Computed values

## C7H12Cl6N6O6 (C2)
PET-OMat-S+D3(BJ) (machine-learned potential) results
lowest optical-branch frequency at the BZ center (negative for an imaginary mode): 54.58 cm-1

## lanthanum indium telluride (La2InTe) (R-3m, No. 166)
hybrid DFT (HSE06) results
Debye temperature derived from elastic moduli: 194.4 K

## sodium strontium rhodium fluoride (NaSrRhF6) (P312, No. 149), (0001) in-plane biaxial strain of +2.4%
DFT (r2SCAN) results
mean atomic volume: 15.2 Å³/atom

## In7P2As3Sb2 (R3m, No. 160)
DFT (r2SCAN) results
lattice parameter a: 4.368 Å
unit-cell parameter c: 75.11 Å
density: 5.356 g/cm³
avg. NN distance rNN: 2.636 Å

## mercury oxide (HgO) (P3221, No. 154), +1.5% biaxial strain in (10-10), no Poisson relaxation
HSE06+D3 results
calculated direct gap Eg,dir: 2.892 eV
strain energy: 0.947 meV atom⁻¹
average in-plane normal stress (+ tensile, − compressive): 0.874 GPa

## calcium tin oxide (Ca2SnO4) (I4/mmm, No. 139), at a pressure of 16 GPa
DFT-PBEsol results
mean atomic volume: 12.4 Å³/atom
experiment: Ca2SnO4 (Pbam) at ambient pressure: volume 13.02 Å³/atom (diffraction)

## Zr4VO3N2 (R-3m)
PBEsol+DMFT results
largest local d moment surviving at long times in the paramagnet: 2.405 μB
highest instantaneous on-site magnetic moment of the d electrons: 2.633 μB

## WRh3 (P63/mmc)
MS1 results
DOS within ~0.2 eV of EF: 0.707 states/eV per atom

## NiBe2BaB2O6F2 (P-3, No. 147)
DFT-PBEsol results
remark: doubtful: two programs disagree under PBEsol
calculated band gap: 1.54 eV

## bismuth sulfide (Bi2S3) (P31c, No. 159)
TASK results
calculated direct gap Eg,dir: 1.935 eV
experiment: Bi2S3 (Pnma): smallest direct gap 1.7 eV (electrodeposited film)

## lithium gallium manganese oxide (LiGaMn2O6) (R3, No. 146), antiferromagnetic order between adjacent (0001) planes
LMBJ results
net magnetization: 0.00 μB per atom

## In7N2PAs4 (Imm2)
optPBE-vdW results
formation enthalpy: -0.02 eV per atom

## scheelite-type VLuO4 (I41/a, No. 88), +1.6% biaxial strain in (001), no Poisson relaxation
PET-OMAD-S+D3(BJ) (machine-learned potential) results
strain energy: 4.767 meV atom⁻¹
average in-plane normal stress (+ tensile, − compressive): 3.986 GPa

## scandium indium oxide (Sc3InO) (Pm-3m, No. 221)
SevenNet-0 (machine-learned potential) results
formation enthalpy: -1.59 eV per atom

## intermetallic Ta3Nb3W4Mo4 (Amm2, No. 38), ordered, space group Amm2, 67% unlike pairs
PBEsol+DMFT results
largest local d moment surviving at long times in the paramagnet: 0.065 μB
highest instantaneous on-site magnetic moment of the d electrons: 1.744 μB
QP mass enhancement: 1.046

## C18H16Cl2N4Pd (P-1, No. 2), at a pressure of 1.5 GPa
EV93 results
remark: doubtful
electron band mass: 9.31 m₀